Computed values

Au1 Pb1 Zr1 in P-6m2, no. 187 by hybrid DFT (HSE06) => volume per atom 21.7 Å3/atom
Ni1 Pd1 Ti4 in Cmmm, no. 65 by EAM (force field) => volume per atom 16.4 Å3/atom
Ag2 Ge1 Hg1 Se3 Te1 in Cm, no. 8, pressurized to 3 GPa by DFT (r2SCAN) => volume per atom 25.8 Å3/atom
Sc1 Ti5 W2 Zn4 in I4/mmm, no. 139 by DFT (r2SCAN) => volume per atom 16.2 Å3/atom
As1 Na1 S2 in C2/c, no. 15 by PET-OMat-S (machine-learned potential) => volume per atom 23.4 Å3/atom; vs experiment: As1 Na1 S2 (P21/c): volume 23.00 Å³/atom (diffraction)
Sr2HgGe in Fm-3m by DFT (LDA) => volume per atom 27.3 Å3/atom
C2 Nb1 Ta2 W1 in P3m1, no. 156 by DFT (r2SCAN) => volume per atom 13.5 Å3/atom
Na2 Se2 Sr1 in P-3m1, no. 164 by PET-MAD-S 1.6 (machine-learned potential) => volume per atom 27.6 Å3/atom
Ag1 Ru2 Y3 in P4/mmm, no. 123 by DFT-PBEsol => volume per atom 20.3 Å3/atom
Br6 Cs1 I1 in R-3m, no. 166 by DFT-PBEsol => volume per atom 35.9 Å3/atom
Ag1 Cl6 Ir1 K2 in P-3m1, no. 164, +0.5% uniaxial deformation along [1-100] by MACE-MPA-0 (machine-learned potential) => volume per atom 29.2 Å3/atom
Ag1 Au1 Na2 Te2 in P-6m2, no. 187 by r2SCAN+SOC => volume per atom 26.5 Å3/atom